Calculations on In4N3As in No. 8 with PBEsol yield a mean In–neighbor distance (2 nearest neighbors) of 2.199 Å.
Calculations on a neutral As-site vacancy (next to 4 In) in GaInAs2 in No. 156 (32-atom host supercell) with HSEsol (remark: doubtful: the moment doesn't fit the electron count, so bands are partly filled on this k-mesh) yield a computed largest E_g near the Fermi energy of 0.288 eV, a computed energy of the lowest unoccupied state relative to the highest occupied state of 0.000 eV, a total magnetization of the cell of 0.506 Bohr magnetons and a maximum local spin moment of 0.057 Bohr magnetons. Measurements on Ga0.5In0.5As (alloy, F-43m) find a band gap of 0.72 eV (polycrystal, 300 K, direct, n = 5e16 to 2.5e18 cm-3, photoconductivity).
Calculations on SnSSe in No. 156 with r2SCAN+rVV10 yield an a-axis lattice constant of 3.747 Å and a c lattice constant of 12.21 Å.
Calculations on substitutional Sn on the Ge site in AlNaGe in No. 129 (1/8 substitution) with LDA (remark: doubtful: it includes the strain energy of another functional's geometry) yield a substitution energy of 0.29 eV.
With HSE06@PBE, we obtain for B1 baria(110) (9.9 Å thick layer) a computed minimum direct band gap of 2.741 eV. In experiments on bulk BaO (NaCl type, Fm-3m), the smallest direct gap is 3.98 eV (single crystal, 2 K, direct gap at X point).
Calculations on Ga3InC6N12 in No. 146 with PBEsol yield a density of 3.530 g cm⁻³, an avg. NN distance r_NN of 1.381 Å, an a-axis lattice constant of 5.718 Å, a c lattice constant of 28.12 Å, a mean Ga–neighbor distance (6 nearest neighbors) of 2.073 Å and a mean In–neighbor distance (6 nearest neighbors) of 2.211 Å.
Calculations on ZnHgSeTe in No. 160 with PBE (remark: doubtful) yield a G_Hill of 14.72 GPa, a modulus of elasticity (Hill average) of 39.50 GPa, an elastic constant C11 of 59.94 GPa, an elastic constant C12 of 31.67 GPa, an elastic constant C13 of 28.65 GPa and an elastic constant C33 of 78.99 GPa.
Calculations on SnPbTe2(11-20) in No. 166 (4.5 Å thick layer) with PBEsol yield an avg. NN distance r_NN of 2.959 Å, a slab thickness d between the centres of the outermost atoms of 2.315 Å and a closest atom–atom distance of 2.935 Å.
Calculations on lanthanum yttriate in No. 11 with PBE yield a V/N of 15.1 Å3/atom.
Calculations on neutral antisite Ge on the Sb sublattice (site 1 of 2) in hexagonal GST147 (36-atom host supercell) with rVV10 yield a computed energy of the lowest unoccupied state relative to the highest occupied state of 0.000 eV.
Calculations on tantalum tetratelluride(110) in No. 124 (18.4 Å thick layer) with PBEsol yield a computed VBM–CBM gap of 0.00 eV. Experiment gives bulk TaTe4 (P4/mcc) a band gap of 0 eV (metallic, no gap).
With HSE06@PBE, we obtain for HgAs2O6(11-20) in No. 162 (5.0 Å thick layer) a computed minimum direct band gap of 4.340 eV.
Calculations on Zn2MgCdTe4 in No. 6 with r2SCAN+D3(BJ) yield a highest phonon frequency at q = 0 for the cell used in the calculation of 268.9 cm⁻¹ and an energy relative to the composition-weighted average of CdZn3Te4 and CdMg3Te4 in their Pm forms of 14.38 meV/atom.
Calculations on substitutional In on the Al site (site 1 of 2) in Al3GaNi4 in No. 123 (16.7% In doping) with PBEsol yield an electronic DOS in a window of about ±0.4 eV centered on the Fermi energy of 0.440 states/eV per atom.
Calculations on NiSi3P4 in No. 121 with r2SCAN yield an a-axis lattice constant of 5.167 Å and a c lattice constant of 10.34 Å. When it is measured, a = 5.16, c = 10.35 Å (diffraction).
Calculations on a neutral In vacancy in YCdInO4 in R3m (28-atom cell) with LDA yield a maximum local spin moment of 0.430 Bohr magnetons.
Calculations on substitutional Ti on the Ta site in 6H-Ta2Ba4O9 in No. 176 (1/4 substitution) with PBEsol yield a maximum local spin moment of 0.170 Bohr magnetons.
With revPBE+D3(BJ), we obtain for HgCd5S3Te2Se in No. 6 a m_e* of 0.07 mₑ.
With PET-OMAD-S (machine-learned potential), we obtain for ScLa3Ge4Si4 in No. 21 a V/N of 21.1 Å3/atom.
With PBE, we obtain for VWHfC3(11-20) in No. 156 (9.4 Å thick layer) an electronic DOS in a window of about ±0.2 eV centered on the Fermi energy of 0.323 states/eV per atom.
With LDA, we obtain for BiSbO2Br2 in No. 74 a m_e* of 0.46 mₑ.
With PBE, we obtain for MoCrCN in No. 156 (remark: doubtful) a lowest zone-centre optic mode frequency (negative when imaginary) of 222.4 cm⁻¹.
Calculations on Ga3AlAs3P in No. 160 with r2SCAN+D3(BJ) yield a V/N of 22.0 Å3/atom.
With PBE+D3(BJ), we obtain for a nanosheet of W2S3Se in No. 31 (2L) an avg. NN distance r_NN of 2.428 Å, a geometric thickness (center to center of the outermost atoms) of 9.500 Å and an average spacing between neighboring layers of 6.191 Å.